Computed values

Formula  Space group  Functional  Theoretical widest band gap in the vicinity of the Fermi level [eV]  Theoretical energy separation between the highest filled and lowest empty states [eV]  observed
KH4F5  I41/a  GW (G0W0@r²SCAN)  12.64  12.64  -
La2MoO6  P21/c  hybrid DFT (HSE06)  3.919  3.919  La2MoO6 (I-42m): band gap 3.65 eV (powder, absorption edge from reflection spectrum)